Simulation summary

Crystal; Space group; System; Theory; Remark; Result; experiment
ceria (CeO2); Fm-3m; +1.5% uniaxial strain along [001]; SOGGA; -; computed band gap 1.96 eV; unstrained CeO2 (Fm-3m): band gap = 3.19 eV
AlBAs2; P-4m2; -; r2SCAN; without LO-TO splitting; top optical phonon 612 cm-1; -
LuAgS2 (lutetium silver sulfide); C2; -; PBEsol; -; volume 20.4 Å³/atom; -
ordered Sn0.5Ge0.5S0.5Te0.5; R3m; -; evGW0@r2SCAN; doubtful: the gap is so narrow that the bands may be crossed or inverted; computed band gap 0.10 eV; -
intermetallic SrLaAgAl; F-43m; fixed SrLaAgSn cell; HSE06; -; computed band gap 0.00 eV; -
intermetallic MoAu5; Cmmm; -; r2SCAN+rVV10; not the ground state; "density of states within about 0.2 eV of the Fermi level 0.489 states/eV per atom; spin polarisation near the Fermi level 8.56 %; largest spin moment on one atom 2.476 μB"; -
Y6P3TeSe2; C2/m; -; r2SCAN+D3(BJ); -; energy of formation -2.01 eV/atom; -
coesite (SiO2); -; -; HSE06; -; computed smallest direct gap 7.927 eV; SiO2 (P42/mnm): optical gap = 8.75 eV (single crystal, 290 K, optical absorption threshold)